{"formula": "LaNbSe4", "sg": "I41/a", "xc": "evGW@r2SCAN", "theoretical lowest direct bandgap [eV]": 2.078}
{"formula": "MgAl2S4", "sg": "R-3m", "xc": "DD-r2SCANH", "theoretical lowest direct bandgap [eV]": 4.174, "observed": "MgAl2S4 (Pnma): optical gap = 4.33 eV (at 13 K, by optical absorption, on a single crystal)"}
{"formula": "Ga3Al3P5As", "sg": "P3m1", "xc": "HSE06", "theoretical lowest direct bandgap [eV]": 2.320}
{"formula": "Cd3Ga3As3SeS2", "sg": "Cm", "xc": "HSE06", "theoretical lowest direct bandgap [eV]": 1.223, "hole effective mass (harmonic mean over directions) [m₀]": 0.155}
{"formula": "GeS2", "sg": "P42/nmc", "case": "+3.6% shear deformation between [100] and [001]", "xc": "rev-vdW-DF2", "theoretical lowest direct bandgap [eV]": 1.040}
{"formula": "Ge3S5Se", "sg": "Cm", "xc": "HSE06", "theoretical lowest direct bandgap [eV]": 0.986}
{"formula": "Y2In2GaN5", "sg": "R-3m", "case": "under biaxial strain of -2.25% in the (10-10) plane", "xc": "PBEsol", "theoretical lowest direct bandgap [eV]": 1.513}
{"formula": "Cu3As", "sg": "Pm-3m", "xc": "M11", "theoretical lowest direct bandgap [eV]": 5.792}
{"formula": "AlTe", "sg": "R3m", "xc": "HSE06+D3(BJ)", "theoretical lowest direct bandgap [eV]": 2.429}
{"formula": "AgMgAsS4", "sg": "I-4", "xc": "revPBE0", "theoretical lowest direct bandgap [eV]": 3.774}
{"formula": "InGa3AlSb5", "sg": "R3m", "case": "-2% biaxial strain in the (0001) plane", "xc": "HSE06", "theoretical lowest direct bandgap [eV]": 0.565}
{"formula": "In5Ga2P5As2", "sg": "R3m", "case": "pressure: 3 GPa", "xc": "HISS+SOC", "theoretical lowest direct bandgap [eV]": 1.284}
{"formula": "Y5InN6", "sg": "P2/m", "case": "under biaxial strain of +2.4% in the (010) plane", "xc": "DD-RSH-CAM", "theoretical lowest direct bandgap [eV]": 1.690}
{"formula": "HfPdPb", "sg": "F-43m", "xc": "OFR2", "theoretical lowest direct bandgap [eV]": 1.407}
{"formula": "MgYScHfO6", "sg": "R3", "case": "under biaxial strain of -1.2% in the (0001) plane", "xc": "HSE06", "theoretical lowest direct bandgap [eV]": 6.481}
{"formula": "PtS2Cl6", "sg": "P-1", "case": "pressure: 6 GPa", "xc": "HSE06+D3(BJ)", "theoretical lowest direct bandgap [eV]": 2.977}